Calculations on tetragonal scheelite BiVO4 with r2SCAN+rVV10 yield a V/N of 12.6 Å^3/atom. Experimentally, BiVO4 (Pbcn) has a volume of 13.51 Å³/atom (diffraction).

Calculations on Bi2Ge2S5 in Pnma, orthorhombic with r2SCAN+rVV10 yield a V/N of 23.3 Å^3/atom.